Task: estimate the BEEF-vdW result for GaHfNbTi (#35).
Answer: volume 18.1 Å³ per atom

Q: What does DFT-PBEsol give for AgBiCu (#186)?
A: The volume is 20.5 Å³ per atom.

Task: estimate the r2SCAN+rVV10 result for Ag2O2Pb (#15).
Answer: volume 17.1 Å³ per atom
Experiment gives it a volume of 17.30 Å³/atom (diffraction).

Q: What does DFT-PBEsol give for AsIn2LiTe2 (#119)?
A: The volume is 30.7 Å³ per atom.

Task: estimate the DFT (LDA) result for Ag2CaCu4 (#139).
Answer: volume 15.1 Å³ per atom

Q: What does optB88-vdW give for In4NP3 (#160)?
A: The volume is 24.0 Å³ per atom.

Task: estimate the PET-OMat-S (machine-learned potential) result for MgZn3SeTe3 (Pmm2).
Answer: volume 29.0 Å³ per atom

Q: What does DFT-HSE06 give for Ti3W4 (#160)?
A: The volume is 16.0 Å³ per atom.

Q: What does DFT-HSE06 give for Ta4W5 (#12)?
A: The volume is 16.7 Å³ per atom.

Q: What does SOGGA11 give for wurtzite MgSe?
A: The volume is 27.4 Å³ per atom.

Q: What does PET-OMAD-S (machine-learned potential) give for Mg3CdZn4S8 (P3m1)?
A: The volume is 21.1 Å³ per atom.

Task: estimate the DFT-r2SCAN result for IrLaNaSr2 (#123).
Answer: volume 40.5 Å³ per atom

Task: estimate the BEEF-vdW result for AuLa3N3 (#123).
Answer: volume 18.8 Å³ per atom

Q: What does CAM-B3LYP give for Ga2GeTe (I-42d) (+1% biaxial strain in the (001) plane)?
A: The volume is 27.1 Å³ per atom.

Q: What does MACE-MPA-0 (machine-learned potential) give for HgO3Pb (#161)?
A: The volume is 14.8 Å³ per atom.

Task: estimate the DFT-r2SCAN result for Cl4Cs3Tl (#139).
Answer: volume 40.5 Å³ per atom

Task: estimate the DFT-PBEsol result for AuNi5Sn6 (#148) (-0.75% biaxial strain in the (0001) plane).
Answer: volume 17.5 Å³ per atom

Q: What does PET-OMat-S (machine-learned potential) give for Mg6PtGa2 (P-62m)?
A: The volume is 19.5 Å³ per atom.

Q: What does DFT-PBEsol give for AlAsGaN (#17) (+2% biaxial strain in the (010) plane)?
A: The volume is 16.2 Å³ per atom.

Task: estimate the DFT-r2SCAN result for CaAg2GeS4 (I222).
Answer: volume 21.9 Å³ per atom

Task: estimate the DFT (LDA) result for ordered In0.2Al0.8P0.6As0.4 (#119).
Answer: volume 21.8 Å³ per atom

Q: What does DFT (LDA) give for Ge3Mo2 (#139)?
A: The volume is 14.6 Å³ per atom.

Task: estimate the DFT-PBEsol result for Sc4Ti4Si3Ge (I4mm).
Answer: volume 17.7 Å³ per atom

Q: What does DFT-r2SCAN give for BaCN2 (R-3m) (+0.5% biaxial strain in the (0001) plane)?
A: The volume is 20.6 Å³ per atom.